Computed values

triclinic TlSbS2 / BEEF-vdW / formation energy per atom: -0.4 eV/atom
orthorhombic Nb3KO8 [Cmcm] / SCAN / formation energy per atom: -2.9 eV/atom
PbFe12O19 [P63/mmc] / r2SCAN / Fe spin moment: 3.83 μB
topaz-OH (Al2SiO6H2) [Pnma] / r2SCAN / unit-cell edge length a: 8.952 Å / cell length b: 8.521 Å / c: 4.668 Å
monoclinic GdCd4O10B3 [Cm] / r²SCAN+rVV10 (remark: in its own antiferromagnetic order) / magnetization M: 0.0 μ_B/atom
rhombohedral K2MgC2O6 [R-3m] / r²SCAN+rVV10, Reuss's bound, as under hydrostatic pressure / bulk modulus B_0: 60 GPa; vs expt.: bulk modulus 57 GPa (single crystal, synchrotron single-crystal XRD in a diamond-anvil cell)
chloropyromorphite (Pb5P3O12Cl) / HSE06, corrected for spin-orbit coupling / calculated E_g: 4.2 eV
orthorhombic I / r²SCAN+D3 / cell volume per atom: 42 Å3/atom; vs expt.: volume 42.63 Å³/atom (diffraction)
triclinic FeGeO6H6 [P1] / PBE+U / formation energy per atom: -1.4 eV/atom
spinel Co3O4 / RPBE / bulk modulus B_0: 187 GPa; vs expt.: bulk modulus 190.5 GPa (polycrystal, 295 K, resonant ultrasound spectroscopy)
cubic TiBr4 / PET-OMat (a learned potential that was trained on PBE), at its own relaxed structure and not DFT's / cell volume per atom: 47 Å3/atom; vs expt.: volume 35.67 Å³/atom (diffraction)
monoclinic Pb2KCl5 [P21/c] / HSE06 (remark: it relaxed far from the starting structure) / single-crystal elastic constant C33: 36.7 GPa / single-crystal elastic constant C44: 10.9 GPa / single-crystal elastic constant C66: 12.2 GPa
cubic YbTe [Fm-3m] / RPBE / cell volume per atom: 33 Å3/atom; vs expt.: volume 32.25 Å³/atom (diffraction)
scheelite-type MoBaO4 [I41/a] / LDA (remark: the highest polar mode's) / TO phonon frequency at Γ: 820 1/cm
YAlO3 [Pnma] / PBE / modulus of elasticity in shear (isotropic): 112 GPa / effective isotropic Young modulus Y: 280 GPa / ν_iso: 0.254 / single-crystal elastic constant C11: 293 GPa / single-crystal elastic constant C12: 128 GPa / single-crystal elastic constant C13: 118 GPa
triclinic ZnBaP2O7 [P-1] / r²SCAN+D4 / static dielectric constant: 9
hexagonal LaBr3 [P63/m] / SCAN / unit-cell edge length a: 8.041 Å / c: 4.510 Å; vs expt.: a = 7.97, c = 4.51 Å (Y(OH)3 type)
cubic perovskite TiBaO3 / HSE06 / unit-cell edge length a: 3.976 Å; vs expt.: a = 3.98 Å (E2_1 (perovskite type))
tetragonal Ti2Na2As2O [I4/mmm] / BLYP / Ti spin moment: 0.33 μB
orthorhombic InGdBa2Se5 [Cmc21] / vdW-DF2 / unit-cell edge length a: 4.427 Å / cell length b: 19.655 Å / c: 13.777 Å; vs expt.: a = 4.269, b = 18.79, c = 13.269 Å (153 K, diffraction, on the paper's own axes)
PrH2 [Fm-3m] / PBEsol / formation energy per atom: -0.7 eV/atom; vs expt.: formation enthalpy -49.7 kcal/mol, or -0.718 eV/atom (dissociation pressure)
monoclinic Ti6Na2O13 [C2/m] / HSE06 / calculated minimum direct band gap: 4.70 eV; vs expt.: band gap 3.5 eV (powder)
Rb2CuCl4 [Cmce] / LDA / modulus of elasticity in shear (isotropic): 10.7 GPa / effective isotropic Young modulus Y: 28.8 GPa / ν_iso: 0.344 / single-crystal elastic constant C11: 50.5 GPa / single-crystal elastic constant C12: 15.0 GPa / single-crystal elastic constant C13: 23.0 GPa
chalcopyrite ZnGeP2 [I-42d] / HSE06+D3 / modulus of elasticity in shear (isotropic): 55.5 GPa / effective isotropic Young modulus Y: 139 GPa / ν_iso: 0.248 / single-crystal elastic constant C11: 142 GPa / single-crystal elastic constant C12: 64.4 GPa / single-crystal elastic constant C13: 67.1 GPa
szomolnokite (FeSO4·H2O) [C2/c] / r²SCAN+D3 (remark: D3 may have made this false) / formation energy per atom: -1.4 eV/atom; vs expt.: formation enthalpy -1243.7 kJ/mol for FeSO4(H2O), or -1.4322 eV/atom (298 K)
B2 AlPd / OFR2 / formation energy per atom: -0.9 eV/atom; vs expt.: AlPd (phase not stated): formation enthalpy -185 kJ/mol, or -0.958 eV/atom
A15 Mo3Al [Pm-3n] / HSE06+D3 / unit-cell edge length a: 4.854 Å; vs expt.: a = 4.95 Å (A15)
Ba2NiWO6 [Fm-3m] / r2SCAN / cell volume per atom: 13 Å3/atom; vs expt.: volume 13.12 Å³/atom (diffraction)
β-alumina (Al11NaO17) / B3LYP / calculated minimum direct band gap: 6.75 eV; vs expt.: band gap 6.0 eV (β-alumina)
rhombohedral VCl3 [R-3] / revPBE (remark: it relaxed far from the starting structure) / cell volume per atom: 34 Å3/atom; vs expt.: volume 22.62 Å³/atom (diffraction)
rhombohedral MnPSe3 [R-3] / revTPSS (remark: it relaxed far from the starting structure) / Mn spin moment: 4.26 μB; vs expt.: ordered moment 4.666 μB (layered rhombohedral, powder, for Mn, 15 K, neutron magnetic PDF)
β-AgI / HSE06+D3 / formation energy per atom: -0.3 eV/atom; vs expt.: formation enthalpy -14.9 kcal/mol (hexagonal)